Within r2SCAN, NaBaHfBiO6 in P42/mmc (remark: doubtful) is found to have a conduction-band effective mass of 0.36 mₑ.
Within PBE+D3(BJ), TaAsCl in R3m (shear strain of +3.6% between the [1-100] and [0001] directions) is found to have a mean density of states in a window of roughly ±0.2 eV centred on EF of 0.521 states/eV per atom, a mean carrier speed at the Fermi energy of 3.727 10⁵ m/s, a total energy per atom referenced to zero strain of 1.117 meV/atom and a σ_shear of 0.539 GPa.
Mn2V3O8 in P63mc was studied in r2SCAN, where its total magnetic moment per atom equals 1.00 μ_B/atom.
ordered CdS0.5Se0.5 in R3m was studied in r2SCAN, where its mean atomic volume equals 27.1 A^3/atom.
NbNO in I41md (uniaxial strain ∥ [110]: -1%) was studied in WC, where its mean atomic volume equals 13.1 A^3/atom. Experimentally, unstrained NbNO (P21/c) has a volume of 10.65 Å³/atom (diffraction).
ordered PdSi0.5Ge0.5 in P21 (uniaxial strain ∥ [010]: -1%) was studied in vdW-DF-cx, where its mean density of states in a window of roughly ±0.2 eV centred on EF equals 0.308 states/eV per atom.
HfSi3C4 in P-4m2 was studied in MS2 (remark: doubtful: it includes the strain energy of another functional's geometry), where its formation energy equals -0.09 eV/atom.
HfVO4 in R-3m was studied in TPSS (remark: doubtful: it includes the strain energy of another functional's geometry), where its formation energy equals -2.78 eV/atom.
Within HSE03, BaTiO3 in Pm-3m (on the lattice of SrTiO3) is found to have a calculated minimum direct energy gap of 3.134 eV. Experimentally, unstrained BaTiO3 (Pm-3m) has a band gap of 3.41 eV (thermal gap from high-temperature equilibrium conductivity (above 600 C), conductivity minimum vs PO2).
Within WC, Nb3WO8 in Cmmm (remark: doubtful: it includes the strain energy of another functional's geometry) is found to have a formation energy of -2.41 eV/atom.
SnCSi6 in R3m was studied in PBE, where its modulus of rigidity (Hill average) equals 56.50 GPa, its E_VRH equals 140.7 GPa, its c11 equals 173.2 GPa, its c12 equals 56.02 GPa, its c13 equals 47.25 GPa and its c33 equals 180.5 GPa.
Ga2AlAs2Sb in Imm2 (uniaxial strain ∥ [100]: +1.5%) was studied in r2SCAN, where its maximum distance from Sb to its first-shell neighbors equals 2.625 Å and its average lateral strain equals -0.344 %.
ordered In0.5Ga0.25Al0.25N in Pm (uniaxial strain ∥ [001]: +1%) was studied in PBEsol, where its total energy per atom referenced to zero strain equals 0.759 meV/atom and its longitudinal stress in uniaxial tension (+) or compression (−) equals 1.989 GPa.
Within PBE+U, V2CrMnO6 in P21/m is found to have a unit-cell parameter a of 5.125 Å, a unit-cell edge length b of 7.603 Å, a unit-cell edge length c of 5.331 Å and a β angle of the conventional unit cell of 91.20 °.
ordered Sn0.5Ge0.5P in I-42d was studied in PBE (remark: doubtful: it includes the strain energy of another functional's geometry), where its formation energy equals 0.16 eV/atom.
fluorite-type CoSi2 ((111) biaxial strain, ε = -0.75%) was studied in PBEsol, where its mean density of states in a window of roughly ±0.2 eV centred on EF equals 0.333 states/eV per atom, its mean carrier speed at the Fermi energy equals 7.645 10⁵ m/s, its total energy per atom referenced to zero strain equals 1.652 meV/atom and its ⟨σ∥⟩ (tension positive) equals -2.757 GPa.
ordered W0.5Mo0.5TaS4 in P3m1 (-1.5% biaxial (0001) strain at constant perpendicular cell length) was studied in r2SCAN, where its mean density of states in a window of roughly ±0.4 eV centred on EF equals 0.303 states/eV per atom.
Within PBE, GeSc2Te4 in Cmme is found to have a crystallographic density Dx of 5.463 g/cm^3, an average nearest-neighbor distance of 2.920 Å, a unit-cell parameter a of 8.306 Å, a unit-cell edge length b of 11.70 Å and a unit-cell edge length c of 8.423 Å.
ordered Sc0.25Ga0.25Al0.5N in P3m1 ((0001) biaxial strain, ε = -0.75%) was studied in PET-MAD-S 1.6 (machine-learned potential), where its total energy per atom referenced to zero strain equals 1.545 meV/atom and its ⟨σ∥⟩ (tension positive) equals -2.878 GPa.
YAlN2 in C2/m was studied in PET-OMAD-S (machine-learned potential), where its formation energy equals -1.43 eV/atom.
Li4CoZnIn2 in R3m was studied in PBE (remark: doubtful: it includes the strain energy of another functional's geometry), where its formation energy equals -0.11 eV/atom.
YAgTe2 in P-421m was studied in LAK (remark: doubtful: it includes the strain energy of another functional's geometry), where its formation energy equals -1.02 eV/atom.
Within WC, In3BP4 in P-43m (remark: doubtful) is found to have a directionally averaged hole effective mass (harmonic mean) of 0.468 mₑ.
Zr2TiTaSi8 in P2 was studied in LDA (VWN), where its mean density of states in a window of roughly ±0.4 eV centred on EF equals 0.260 states/eV per atom.
LiZnSb in P63mc (uniaxial strain ∥ [010]: +2.4%) was studied in PET-OMat-S (machine-learned potential), where its mean atomic volume equals 20.9 A^3/atom.
trigonal Te (ε = +1.6% along [11-20], all other strain components zero) was studied in PBEsol, where its total energy per atom referenced to zero strain equals 0.922 meV/atom and its longitudinal stress in uniaxial tension (+) or compression (−) equals 0.780 GPa.
B3NP2 in P3m1 was studied in PBEsol, where its lowest zone-centre optic mode frequency (negative when imaginary) equals 199.2 cm^-1.
ordered Ge2.5Si0.5N4 in I-4 ((001) biaxial strain, ε = -3%) was studied in PBE, where its ⟨σ∥⟩ (tension positive) equals -7.379 GPa.
Sc2TaVO8 in I-4 (+3% biaxial (001) strain at constant perpendicular cell length) was studied in PBEsol (remark: doubtful), where its conduction-band effective mass equals 3.64 mₑ.
Within PBEsol, Ag5InSnSb in Pmm2 (+3% biaxial strain in the (001) plane) (remark: doubtful) is found to have a total energy per atom referenced to zero strain of 5.941 meV/atom.
Within PBEsol, Li8HfO6 in R-3 ((0001) biaxial strain, ε = +1%) is found to have a directionally averaged hole effective mass (harmonic mean) of 1.207 mₑ, a total energy per atom referenced to zero strain of 1.143 meV/atom and a ⟨σ∥⟩ (tension positive) of 2.017 GPa.
Within r2SCAN+rVV10, ordered Mg0.5Cd0.5PbO2 in I4mm ((001) biaxial strain, ε = -0.8%) is found to have a unit-cell parameter a of 5.714 Å, a unit-cell edge length c of 25.58 Å, a crystallographic density Dx of 7.337 g/cm^3, an average nearest-neighbor distance of 2.165 Å, a shortest Pb nearest-neighbour distance of 2.324 Å and a maximum distance from Pb to its first-shell neighbors of 2.340 Å.